BiTiSe₂(11-20) (P-6m2, No. 187), film 5.2 angstroms in thickness | SevenNet-l3i5 (machine-learned potential) | E_surf 0.5 J/m^2
thorium monoantimonide(110) (Pm-3m, No. 221), film 16.2 angstroms in thickness | r2SCAN meta-GGA | mean density of states in a window of roughly ±0.2 eV centred on EF 0.956 states/eV per atom
ordered In₀.₁₂₅Ga₀.₈₇₅P₀.₆₂₅As₀.₃₇₅ (Pm, No. 6), neutral point defect As_P (site 3 of 5), 32-atom supercell | r2SCAN meta-GGA | average outward displacement of the defect's nearest neighbors 0.052 Å | displacement d_max of the most displaced host atom 0.067 Å
ZrCs₂Cl₄Br₂ (C2/m, No. 12) | GGA-PBEsol | volume 32 Å³/atom
AgIr₂Mg₃, slab model of the (110) surface, approximately 11 Å thick, indexed in the ordered unit cell, with Au on the outermost Ag sites | BEEF-vdW | vacuum work function 4.5 eV
Sn₃TiS₆Se₂ (P3m1, No. 156), neutral point defect V_S (site 4 of 6), 36-site supercell, all Δμ = 0 relative to the elemental phases | r2SCAN+D3(BJ) | E_form 1.6 eV
BaLaAu4 (I-4m2) | r2SCAN+SOC (remark: doubtful: it includes the strain energy of another functional's geometry) | ΔEf -0.8 eV atom⁻¹
In₄PdPt₂, slab model of the (10-11) surface, approximately 7 Å thick, indexed in the ordered unit cell, with Ga on the outermost In sites | HSE06 hybrid DFT | vacuum work function 4.4 eV
GaCuBr₄ (I-4, No. 82), point defect Sn_Ga, doped with 20% tin | MGGAC | total magnetic moment per cell 1.002 μB | highest spin moment of any atom 0.246 μB
Al4N2PAs (P3m1), Si substituting for As, 1 in 4 | HSE06 hybrid DFT (remark: doubtful: it includes the strain energy of another functional's geometry) | ΔE_sub 1.6 eV
V5W2Cr (I4/mmm), Ni substituting for Cr, 1 in 4 | r2SCAN meta-GGA | ΔE_sub -0.6 eV
Au₃Pd (P6₃/mmc, No. 194), point defect Li_Pd, 1 out of 6 | HSE06 hybrid DFT (remark: doubtful) | ΔE_sub -1.1 eV
MgRbSbBr₆(11-20) (P312, No. 149), film 7.1 angstroms in thickness | PET-OMat-S (machine-learned potential) | E_surf 0.1 J/m^2
Sc₄Y (C2/m, No. 12), neutral point defect V_Sc, 30-atom supercell | r2SCAN meta-GGA | average outward displacement of the defect's nearest neighbors 0.005 Å | displacement d_max of the most displaced host atom 0.488 Å
AlGa₇SiAs₇ (P1, No. 1), two widely spaced dopants | PBEsol+D3(BJ) (remark: doubtful: it includes the strain energy of another functional's geometry) | pair binding energy (negative = bound) 0.145 eV
SrNiCu2 (R-3m), (10-10) surface, 7.1 Å film | r2SCAN+rVV10 | E_surf 1.5 J/m^2
Zr₃Hf₂C₂N₃ (Cm, No. 8), neutral point defect V_N (site 3 of 3), 30-site supercell, all Δμ = 0 relative to the elemental phases | PET-OMat-S (machine-learned potential) | E_form 3.2 eV
AlB2-type yttrium diboride | r2SCAN meta-GGA | volume 12 Å³/atom; vs measured: volume 12.12 Å³/atom (diffraction)
TiWZr₂Te₈ (C2/m, No. 12) | HSE06 hybrid DFT | mean density of states in a window of roughly ±0.4 eV centred on EF 0.402 states/eV per atom
ordered Cd₀.₈₇₅Hg₀.₁₂₅S₀.₈₇₅Se₀.₁₂₅ (R3m, No. 160) | HISS+SOC | calculated largest gap near EF 1.300 eV | calculated electronic gap between occupied and empty levels 1.300 eV
IrTiO₄(110) (I4₁md, No. 109), film 9.3 angstroms in thickness | v2-sregTM (remark: doubtful: the gap is so narrow that the bands may be crossed or inverted) | calculated energy band gap 0.1 eV
A15 triniobium tin (Pm-3n, No. 223), point defect Ni_Sn, 1 out of 8 | vdW-DF2 | ΔE_sub 0.3 eV
MoTiCN (P6₃mc, No. 186), neutral point defect V_N, 32-atom supercell | r2SCAN-L | mean density of states in a window of roughly ±0.4 eV centred on EF 0.434 states/eV per atom | spin polarization around the Fermi energy 9.46 % | total magnetic moment per cell 7.875 μB | highest spin moment of any atom 0.593 μB
SnCdYb(10-10) (P-62m, No. 189), film 19.4 angstroms in thickness | HSE03 | vacuum work function 3.5 eV
Ag₂AuPd₅ (Pbam, No. 55) | r2SCAN+SOC | mean density of states in a window of roughly ±0.4 eV centred on EF 0.828 states/eV per atom
Fe₂LaC₂(010) (Fddd, No. 70), film 8.5 angstroms in thickness | GGA-PBEsol | mean density of states in a window of roughly ±0.2 eV centred on EF 0.529 states/eV per atom
CuAu (R-3m, No. 166), point defect Pt_Au, 1 out of 16 | optPBE-vdW | mean density of states in a window of roughly ±0.4 eV centred on EF 0.306 states/eV per atom
Ti3Ru (Immm) | r2SCAN meta-GGA | volume 16 Å³/atom
Mg2GeO4 (I41/amd) | mBJ | spectral reflectance at 589 nm 5.794 % | RI at 589 nm 1.634 | imaginary refractive index (589 nm) 0.000 | RI at 193 nm 1.845 | imaginary refractive index (193 nm) 0.131; vs measured: Mg2GeO4 (Fd-3m): refractive index 1.769 (powder, at 589 nm, grain immersion in white light)
ZnCu₂Au (Pmmm, No. 47), point defect Ag_Cu, 1 out of 16 | GGA-PBEsol | mean density of states in a window of roughly ±0.4 eV centred on EF 0.285 states/eV per atom
InGa3B2As6 (Pm), P substituting for As (site 3 of 6), 1 in 12 | r2SCAN meta-GGA | mean density of states in a window of roughly ±0.4 eV centred on EF 0.032 states/eV per atom
SnCu₂Au₂ (P4/mbm, No. 127), point defect Pb_Sn, 1 out of 6 | GGA-PBEsol | ΔE_sub 0.5 eV